Simulation summary

r2SCAN+U+rVV10 predicts that HoCoFeCl7 [P6_3mc] (remark: 4f moments left out) has a maximum atomic magnetic moment μ_max of 3.57 Bohr magnetons, a magnetization of 0.00 T and an energy advantage of parallel spin alignment over the best alternative arrangement of -1 meV per magnetic atom. r2SCAN+U+rVV10 predicts that MnFe2O4 [R3m] has a maximum atomic magnetic moment μ_max of 4.08 Bohr magnetons, a magnetization of 0.00 T and an energy advantage of parallel spin alignment over the best alternative arrangement of -227 meV per magnetic atom. In experiments on MnFe2O4 (spinel, Fd-3m), the ordered moment is 4.6 μB (for Mn, 4.2 K, tetrahedral A site, neutron diffraction) and the saturation magnetisation is 0.5 T (293 K). r2SCAN+U gives Al2VBO6 [Pnma] a maximum atomic magnetic moment μ_max of 1.47 Bohr magnetons, a magnetization of 0.00 T and an energy advantage of parallel spin alignment over the best alternative arrangement of -3 meV per magnetic atom. DFT-r2SCAN predicts that Mg3MnScN4 [P2/m] has a maximum atomic magnetic moment μ_max of 3.16 Bohr magnetons, a magnetization of 0.00 T and an energy advantage of parallel spin alignment over the best alternative arrangement of -312 meV per magnetic atom. r2SCAN+U predicts that Ni2CoMoO6 [P-1] (remark: the magnetic order is undecided) has a maximum atomic magnetic moment μ_max of 2.61 Bohr magnetons, a magnetization of 0.06 T and an energy advantage of parallel spin alignment over the best alternative arrangement of -64 meV per magnetic atom. DFT-HSE06 gives K2CuO2 [Immm] a maximum atomic magnetic moment μ_max of 0.66 Bohr magnetons, a magnetization of 0.00 T and an energy advantage of parallel spin alignment over the best alternative arrangement of -3 meV per magnetic atom. r2SCAN+rVV10 predicts that NbSbSe4 [P3] (remark: the magnetic order is undecided) has a maximum atomic magnetic moment μ_max of 0.54 Bohr magnetons, a magnetization of 0.07 T, a magnitude of the spin polarisation P at the Fermi energy of 59 % and an energy advantage of parallel spin alignment over the best alternative arrangement of 0.0 meV per magnetic atom. r2SCAN+U predicts that NiGaF5 [C2221] has a maximum atomic magnetic moment μ_max of 1.75 Bohr magnetons, a magnetization of 0.00 T and an energy advantage of parallel spin alignment over the best alternative arrangement of -16 meV per magnetic atom. r2SCAN+U predicts that Fe11Ti4O20 [C2/c] has a maximum atomic magnetic moment μ_max of 3.95 Bohr magnetons, a magnetization of 1.08 T and an energy advantage of parallel spin alignment over the best alternative arrangement of -46 meV per magnetic atom. DFT-r2SCAN predicts that AuRuO2 [Cmc2_1] has a maximum atomic magnetic moment μ_max of 0.89 Bohr magnetons, a magnetization of 0.00 T and a magnitude of the spin polarisation P at the Fermi energy of 0.00 %. r2SCAN+rVV10 gives Co2FeRuS5 [C2/m] a maximum atomic magnetic moment μ_max of 3.42 Bohr magnetons, a magnetization of 0.04 T, a magnitude of the spin polarisation P at the Fermi energy of 75 % and an energy advantage of parallel spin alignment over the best alternative arrangement of -41 meV per magnetic atom. DFT-HSE06 predicts that CsTiS2 [I-4m2] (remark: the magnetic order is undecided) has a maximum atomic magnetic moment μ_max of 0.82 Bohr magnetons, a magnetization of 0.10 T and an energy advantage of parallel spin alignment over the best alternative arrangement of 0.0 meV per magnetic atom. DFT-r2SCAN predicts that ScZr3Fe3RuSn4 [Pm] has a maximum atomic magnetic moment μ_max of 2.72 Bohr magnetons, a magnetization of 0.00 T, a magnitude of the spin polarisation P at the Fermi energy of 0.00 % and an energy advantage of parallel spin alignment over the best alternative arrangement of -74.3 meV per magnetic atom. r2SCAN+rVV10 gives IrTaNbO7 [Pna2_1] a maximum atomic magnetic moment μ_max of 0.31 Bohr magnetons, a magnetization of 0.00 T and an energy advantage of parallel spin alignment over the best alternative arrangement of -28 meV per magnetic atom. r2SCAN+U gives Fe11O16 [R-3m] a maximum atomic magnetic moment μ_max of 3.96 Bohr magnetons, a magnetization of 0.55 T, a magnitude of the spin polarisation P at the Fermi energy of 100 % and an energy advantage of parallel spin alignment over the best alternative arrangement of -230 meV per magnetic atom. DFT-r2SCAN gives Sr3Fe2B4C4AsP [Aea2] a maximum atomic magnetic moment μ_max of 2.68 Bohr magnetons, a magnetization of 0.00 T, a magnitude of the spin polarisation P at the Fermi energy of 0.00 % and an energy advantage of parallel spin alignment over the best alternative arrangement of -277.5 meV per magnetic atom. DFT-HSE06 predicts that VO [P6_3/mmc] has a maximum atomic magnetic moment μ_max of 2.15 Bohr magnetons and a magnetization of 1.17 T. DFT-r2SCAN predicts that Fe6Rh2Pt [P-3m1] has a maximum atomic magnetic moment μ_max of 3.26 Bohr magnetons, a magnetization of 2.06 T, a magnitude of the spin polarisation P at the Fermi energy of 65 % and an energy advantage of parallel spin alignment over the best alternative arrangement of 65 meV per magnetic atom. DFT-r2SCAN gives Ti2AuGa [Pmmn] a maximum atomic magnetic moment μ_max of 1.01 Bohr magnetons, a magnetization of 0.00 T, a magnitude of the spin polarisation P at the Fermi energy of 0.00 % and an energy advantage of parallel spin alignment over the best alternative arrangement of -10 meV per magnetic atom. DFT-r2SCAN predicts that Mn5Ga3 [P4/mmm] has a maximum atomic magnetic moment μ_max of 3.86 Bohr magnetons, a magnetization of 0.00 T, a magnitude of the spin polarisation P at the Fermi energy of 0.00 % and an energy advantage of parallel spin alignment over the best alternative arrangement of -88.9 meV per magnetic atom. r2SCAN+U gives FeGaO3 [Cm] a maximum atomic magnetic moment μ_max of 3.97 Bohr magnetons, a magnetization of 0.00 T and an energy advantage of parallel spin alignment over the best alternative arrangement of -151.7 meV per magnetic atom. When FeGaO3 (Pna21) is measured, the ordered moment is 4.5 μB (for Fe, Fe2 site). When FeGaO3 (orthorhombic Pc2_1n, Pna21) is measured, the saturation moment per atom is 0.09 μB (ceramic, 5 K, vibrating sample magnetometry). DFT-r2SCAN predicts that ZrNb3Fe8 [P3m1] has a maximum atomic magnetic moment μ_max of 2.65 Bohr magnetons, a magnetization of 1.16 T, a magnitude of the spin polarisation P at the Fermi energy of 40 % and an energy advantage of parallel spin alignment over the best alternative arrangement of 14 meV per magnetic atom. DFT-r2SCAN predicts that YV5Co3 [P-3m1] (remark: the magnetic order is undecided) has a maximum atomic magnetic moment μ_max of 2.02 Bohr magnetons, a magnetization of 0.26 T and a magnitude of the spin polarisation P at the Fermi energy of 14 %. r2SCAN+rVV10 predicts that Cr2Sn2S5 [P1] (remark: the magnetic order is undecided) has a maximum atomic magnetic moment μ_max of 2.75 Bohr magnetons, a magnetization of 0.37 T and an energy advantage of parallel spin alignment over the best alternative arrangement of 0.0 meV per magnetic atom.